DFT results

formula	space group	system	expt.	theory	remark	result
BiCu₃S₃	No. 19	-	volume = 19.26 Å³/atom (diffraction)	DFT-r2SCAN	-	average volume per atom 19.3 A^3/atom
CsGdCdSe₃	No. 63	-	-	DFT (LDA)	-	Gd spin magnetic moment ms 6.86 μ_B
K₂CuNbS₄	No. 70	-	a = 5.585, b = 13.132, c = 23.126 Å (diffraction, on the paper's own axes)	rVV10	-	lattice parameter a 5.590 angstrom; b 12.998 angstrom; lattice parameter c 22.823 angstrom
cobalt diphosphide	No. 14	-	-	BLYP	-	formation enthalpy -0.40 eV per atom
rock-salt LaTe	Fm-3m	-	-	DFT-PBEsol	-	G_iso 23.4 GPa; effective isotropic Young modulus Y 62.5 GPa; isotropic Poisson's ratio 0.333; elastic tensor component C11 162 GPa; elastic tensor component C12 12.8 GPa; elastic tensor component C13 12.8 GPa
Li2In2SiS6	Cc	-	band gap = 3.61 eV	r2SCAN+rVV10	-	calculated bandgap 2.60 eV
dipotassium magnesium dicarbonate	No. 166	-	-	vdW-DF3-opt2	-	average volume per atom 11.9 A^3/atom
Ga₄SnS₇	No. 7	-	volume = 22.91 Å³/atom (293 K, diffraction)	SCAN	-	average volume per atom 23.3 A^3/atom
lithium triniobate	No. 14	-	band gap = 3.76 eV (powder, diffuse reflectance)	DFT-HSE06	-	calculated minimum direct band gap 4.79 eV
KPb2Cl5	P21/c	-	band gap = 4.79 eV (monoclinic)	r2SCANh	it relaxed far from the starting structure	calculated minimum direct band gap 4.83 eV
Gd-211	No. 62	-	-	HSE06+D3	-	calculated minimum direct band gap 3.76 eV
hausmannite (trimanganese tetroxide)	-	-	highest zone-centre phonon = 660 cm⁻¹ (tetragonal spinel, single crystal, 300 K, Raman scattering)	PET-OMat, harmonic, on a structure that the potential relaxed and DFT didn't	without LO-TO splitting	ω_max(Γ) 603 cm⁻¹
Zr₂Co	No. 140	-	formation enthalpy = -79.19 kJ/mol (298 K, direct synthesis calorimetry)	r2SCAN+rVV10	-	formation enthalpy -0.16 eV per atom
C15 TaV₂	-	-	-	r2SCAN+rVV10	-	elastic tensor component C33 274 GPa; elastic tensor component C44 26.8 GPa; elastic tensor component C66 26.8 GPa
NaCrSi₂O₆	No. 15	-	-	DFT-r2SCAN	-	G_iso 80.5 GPa; isotropic Poisson's ratio 0.248; elastic tensor component C11 233 GPa; elastic tensor component C12 92.9 GPa; elastic tensor component C13 60.5 GPa; elastic tensor component C33 304 GPa
rhombohedral elemental antimony	-	-	C33 = 44.5 GPa (single crystal, 298 K), C44 = 39.6 GPa (trigonal, single crystal, 298 K), C66 = 34.2 GPa (single crystal, 298 K)	DFT-PBEsol	-	elastic tensor component C33 53.9 GPa; elastic tensor component C44 42.7 GPa; elastic tensor component C66 39.9 GPa
potassium chlorate(VII)	No. 62	-	a = 8.82 Å (oP24, on the paper's own axes)	PBE+D3	-	lattice parameter a 8.866 angstrom; b 5.698 angstrom; lattice parameter c 7.296 angstrom
RTP (RTP)	-	-	-	r2SCAN+D3	-	elastic tensor component C33 177 GPa; elastic tensor component C44 58.6 GPa; elastic tensor component C66 48.6 GPa
tetragonal strontium dicarbide	-	-	volume = 19.09 Å³/atom (diffraction)	PBE0	-	average volume per atom 19.1 A^3/atom
zero-dimensional perovskite Cs4PbBr6	R-3c	-	-	r2SCAN+D4	the highest polar mode's	zone-centre transverse optical phonon frequency 105 cm⁻¹
chalcopyrite copper indium ditelluride	-	at the r2SCAN+rVV10 geometry	band gap = 1.06 eV	TASK	-	calculated minimum direct band gap 0.87 eV
Co₂Al₅	No. 194	-	a = 7.68, c = 7.61 Å (D8_11 type)	LAK	-	lattice parameter a 7.651 angstrom; lattice parameter c 7.570 angstrom
LaRu4Sb12	Im-3	-	-	SCAN	-	formation enthalpy -0.44 eV per atom
LaNiO₂	No. 123	-	-	r2SCAN+U	-	B0 155 GPa